DFT results

Compound; Space group; Case; Method; Remark; Result; experiment
ordered In0.5Ga0.5S; P-6m2; -; PBE+D3; without LO-TO splitting; highest phonon wavenumber at q = 0 (without LO–TO splitting) 352 cm⁻¹; -
ordered GaTe0.5Se0.5; -; two-dimensional structure; PBEsol; doubtful; electron affinity χ 4.17 eV; -
NiRu; Pm-3m; at 1.5 GPa; PBEsol; -; atomic volume 11.9 Å³/atom; -
Na3V6N11; P4bm; at 4 GPa; PBEsol; -; ΔV/V -7.023 %; -
Nb2W2S5TeSe2; Pm; -; PBE+D3(BJ); -; atomic volume 19.6 Å³/atom; -
RuAl2; Fddd; +2% uniaxial strain along [100]; GW (G0W0 from PBE); -; calculated E_g (direct) 1.659 eV; -
W3TiSi5; Cm; -; PBEsol; -; ΔE_f -0.37 eV per atom; -
ordered W0.5Mo0.5S2; P-6m2; +4.5% biaxial strain in the (0001) plane; PBE+D3(BJ); -; relative change in the (0001) interplanar spacing -1.395 %; -
ordered TiS0.5Se1.5; P3m1; -; rev-vdW-DF2; -; density of states N(E) averaged over approximately E_F ± 0.2 eV 0.267 states/eV per atom; -
Y2In3N5; Immm; -; PET-MAD-S 1.6 (machine-learned potential); -; ΔE_f -0.76 eV per atom; -
calcite CaCO3; R-3c; -0.8% biaxial strain in the (0001) plane; PBEsol; -; calculated E_g 4.99 eV; -
ordered Sn0.125Si0.875; Cm; -; PBEsol; doubtful: the gap is so narrow that the bands may be crossed or inverted; calculated E_g (direct) 0.275 eV; -
SiCO4; C2221; at 15 GPa; r²SCAN+D4; -; calculated E_g 7.56 eV; -
Mo2Pt3Pd; Pmm2; +1% biaxial strain in the (001) plane; EAM (force field); -; "E(ε) − E(0) 2.374 meV atom⁻¹; average of the two in-plane principal stresses (tension taken as positive) 2.427 GPa"; -
PtSe2; -; sheet; PBE; -; "mean nearest-neighbour distance 2.529 angstrom; vertical height h between the lowest and highest atoms 2.620 angstrom; a-axis length 3.748 angstrom; average nearest-neighbor distance at the 3-coordinate Se site 2.529 angstrom"; -
fcc Co; -; -; rSCAN; -; "density of states N(E) averaged over approximately E_F ± 0.2 eV 0.696 states/eV per atom; mean Fermi speed 5.224 10⁵ m/s; spin polarization near E_F -63.25 %; largest local spin magnetic moment μ_spin 1.934 Bohr magnetons"; Co (cubic close-packed (fcc), nanocrystalline, Fm-3m): ordered moment 1.8 μB (film, 21.6 nm, for Co, 300 K, SQUID magnetometry)